Formula, Space group, System, Method, Remark, Average volume per atom [Å^3/atom], experimental value
NiRhHg3Mg, C2/m, -, PBEsol, -, 19.6, -
gold(I) sulfide (Au2S), Pn-3m, +1.6% uniaxial strain along [111], PBEsol, -, 24.0, unstrained Au2S (Pn-3m): volume 21.09 Å³/atom (diffraction)
AgPdZr, I4mm, -, SG4, -, 17.5, -
BaRuAs, P4/nmm, +2% biaxial strain in the (001) plane, WC, doubtful: it relaxed to a cell whose proportions differ from the given one's by over 8%, 25.4, -
GaIn2TeSe2, P3m1, +0.8% uniaxial strain along [11-20], r2SCAN+D3(BJ), -, 29.9, -
CuNi5, P4/mmm, -, EAM (force field), -, 11.0, -
InNi6V, P4/mmm, -, LDA, -, 11.3, -
IrRh2P3I5Cl, Cm, -, vdW-DF2, -, 28.2, -
ZnSrBaO2Br2, Cm, -, PBEsol, -, 22.7, -
W5Ta, Cmmm, -, PBEsol, -, 15.9, -
CuRuHf2, Fm-3m, +1.6% uniaxial strain along [110], r2SCAN, -, 17.0, -
NbLaMg2O6, R3, -, r2SCAN, -, 12.0, -
Ni2ScSi2, I4/mmm, -, vdW-DF2, -, 14.8, -
AlWTaTi, P4mm, -, PBEsol, -, 16.1, -
PbAgSeF, P4/nmm, -1.5% biaxial strain in the (001) plane, r2SCAN+rVV10+SOC, -, 19.6, -
Al2Pt3Ni5, Pm, -, PBEsol, -, 12.4, -
Mo4WNb, Cmm2, -, r2SCAN, -, 16.0, -
ordered Mg0.8Zn0.2O, I4/m, -, MACE-MPA-0 (machine-learned potential), -, 9.7, -
In2Al2P3Sb, Cm, -, r2SCAN+D3(BJ)-ATM, -, 24.7, -
InCrHf2, Cmmm, -, r2SCAN, -, 19.0, -
Pd2LaAs2, Fmmm, -, PET-OMat-S (machine-learned potential), -, 19.9, -
zirconium disulfide (ZrS2), R-3m, -3% biaxial strain in the (0001) plane, r2SCAN+D3(BJ), -, 22.2, -
AlScSr2O6, Fm-3m, -, PET-OMAD-S (machine-learned potential), -, 12.1, -
MgLiCsS2, C2/m, -, MACE-MPA-0 (machine-learned potential), -, 26.3, -